{"formula": "SiGe", "sg": "R-3m", "case": "biaxially strained by +1.5% in the (0001) plane, cell otherwise fixed", "xc": "LAK", "electron effective mass m* [m_e]": 0.10}
{"formula": "SiGe3N4O2", "sg": "P1", "case": "uniaxial [010] strain of +0.8%", "xc": "DFT (PBE)", "electron effective mass m* [m_e]": 0.37}
{"formula": "In2PSb", "sg": "R-3m", "case": "+1% biaxial strain in the (0001) plane", "xc": "DFT (PBEsol)", "electronic DOS in a window of about ±0.2 eV centered on the Fermi energy [states/eV per atom]": 0.484, "⟨vF⟩ [10⁵ m/s]": 7.881, "strain energy per atom [meV atom⁻¹]": 0.999, "mean in-plane stress (negative in compression) [GPa]": 0.906}
{"formula": "CuV2S4", "sg": "Fd-3m", "case": "at 1.5 GPa", "xc": "DFT (LDA)", "net magnetic moment μ [μB/atom]": 0.36}
{"formula": "ScInN2", "sg": "I41/amd", "xc": "DFT (LDA)", "average volume per atom [Å³/atom]": 11.6}
{"formula": "Mn2Fe2Pt11Ge5", "sg": "R-3m", "xc": "DFT (PBE)", "largest local spin magnetic moment μ_spin [μ_B]": 3.720}
{"formula": "ZrVSi4", "sg": "P2/c", "xc": "SevenNet-0 (machine-learned potential)", "G_VRH [GPa]": 42.66, "Hill Young's modulus EH [GPa]": 117.0, "Poisson's ratio (Hill)": 0.371, "longitudinal sound speed in the polycrystalline material [km s⁻¹]": 6.606, "transverse sound velocity vt of the polycrystalline aggregate [km s⁻¹]": 2.989, "Debye temperature from elastic wave velocities [K]": 409.1}
{"formula": "Cd8SSe4Te3", "sg": "P3m1", "case": "+0.5% biaxial strain parallel to (0001)", "xc": "PET-OMAD-S (machine-learned potential)", "strain energy per atom [meV atom⁻¹]": 0.356, "mean in-plane stress (negative in compression) [GPa]": 0.381}
{"formula": "Ba2TiSnO6", "sg": "Pmm2", "case": "uniaxial [001] strain of -0.8%", "xc": "rigid-ion Morse (force field)", "remark": "doubtful", "average volume per atom [Å³/atom]": 13.4}
{"formula": "La2CaSnO6", "sg": "R-3", "xc": "DFT (PBE)", "average volume per atom [Å³/atom]": 15.0}
{"formula": "Sr2SnS4", "sg": "Ama2", "case": "uniaxial [100] strain of +1%", "xc": "DFT (PBEsol)", "average volume per atom [Å³/atom]": 26.3, "measured": "unstrained Sr2SnS4 (Ama2): volume 26.61 Å³/atom (diffraction)"}
{"formula": "anti-Ruddlesden-Popper Ca4Sb2O", "case": "-0.8% biaxial strain parallel to (001)", "xc": "PBE+D3(BJ)", "average volume per atom [Å³/atom]": 24.7, "measured": "unstrained Ca4Sb2O (I4/mmm): volume 25.53 Å³/atom (diffraction)"}
{"formula": "Cd5HgSe6", "sg": "P3m1", "xc": "LAK", "remark": "doubtful: it includes the strain energy of another functional's geometry", "E_f [eV/atom]": -0.67}
{"formula": "CuPt-ordered Ga2AsSb", "sg": "R3m", "xc": "SCAN", "theoretical energy band gap [eV]": 0.00, "measured": "GaAs0.5Sb0.5 (alloy, F-43m): band gap 0.81 eV"}
{"formula": "La2PbSnO6", "sg": "R-3", "xc": "DFT (PBE)", "electron effective mass m* [m_e]": 1.10}
{"formula": "Mg2STe", "sg": "P3m1", "xc": "SevenNet-0 (machine-learned potential)", "average volume per atom [Å³/atom]": 28.4}
{"formula": "InAlN2", "sg": "R3m", "case": "same cell size and shape as InGaN2", "xc": "DFT (PBEsol)", "remark": "without LO-TO splitting", "highest optical phonon frequency at Γ [cm⁻¹]": 680}
{"formula": "Li2MnCl4", "sg": "Fmmm", "xc": "DFT (PBE)", "net magnetic moment μ [μB/atom]": 0.00}
{"formula": "InGaAl2P3As", "sg": "Amm2", "case": "Amm2 order with 100% unlike pairs", "xc": "DFT (r2SCAN)", "remark": "doubtful: it includes the strain energy of another functional's geometry", "total-energy difference E − E(ordered Pmm2) [meV atom⁻¹]": -0.654}
{"formula": "In2AlGaSe6", "sg": "R3", "xc": "RPBE", "remark": "doubtful", "electronic DOS in a window of about ±0.2 eV centered on the Fermi energy [states/eV per atom]": 0.016}
{"formula": "ZrS", "sg": "P63/mmc", "xc": "revPBE", "electronic DOS in a window of about ±0.2 eV centered on the Fermi energy [states/eV per atom]": 0.423}
{"formula": "HfPdSe4", "sg": "P2/m", "case": "+1% biaxial strain in the (100) plane", "xc": "rev-vdW-DF2", "electronic DOS in a window of about ±0.2 eV centered on the Fermi energy [states/eV per atom]": 0.262, "strain energy per atom [meV atom⁻¹]": 1.235, "mean in-plane stress (negative in compression) [GPa]": 0.940}
{"formula": "WN", "sg": "P63mc", "xc": "DFT (PBE)", "average volume per atom [Å³/atom]": 11.8, "measured": "WN (P-6m2): volume 10.23 Å³/atom (diffraction)"}
{"formula": "TaMo3", "sg": "P2/m", "xc": "DFT (PBEsol)", "average volume per atom [Å³/atom]": 15.8}